- Pb4SnSe5 [I4/mmm], (100) surface, 4.3 Å film: DFT (PBE) (remark: doubtful: it includes the strain energy of another functional's geometry) surface energy σ 0.18 J/m^2
- beta-InSe, free-standing 2D crystal, 3 ML: PBE+D3(BJ) theoretical VBM–CBM gap 0.82 eV; vs measured: InSe (P63/mmc): band gap 1.34 eV (as the energy of the lowest free exciton, at 17 K, by optical absorption, on a single crystal)
- 3R-NbS2: DFT-LDA (remark: doubtful: it includes the strain energy of another functional's geometry) enthalpy of formation -1.19 eV per atom; vs measured: NbS2 (phase not stated): formation enthalpy -356 kJ/mol (298.15 K)
- w-BN (11-20) [P6_3mc], 8.9 Å thick film: HSE06@PBE IP 7.52 eV
- rock salt CsBr (001) [Fm-3m], 3.6 Å thick film: revPBE+D3(BJ) (remark: doubtful: it includes the strain energy of another functional's geometry) surface energy σ 0.15 J/m^2
- MoReS4 [Pmma]: DFT-LDA DOS within ~0.4 eV of E_F 0.407 states/eV per atom
- cubic BP (110), 16.1 Å thick film: vdW-DF-C09 (remark: doubtful: it includes the strain energy of another functional's geometry) surface energy σ 2.41 J/m^2
- MgTiAgTl, (110)-oriented film, approximately 10 Å thick, with Pb on the outermost Tl sites: r2SCAN meta-GGA electron spin polarization in an energy window around E_F 25.86 %, max. atomic spin moment m_s 1.228 μ_B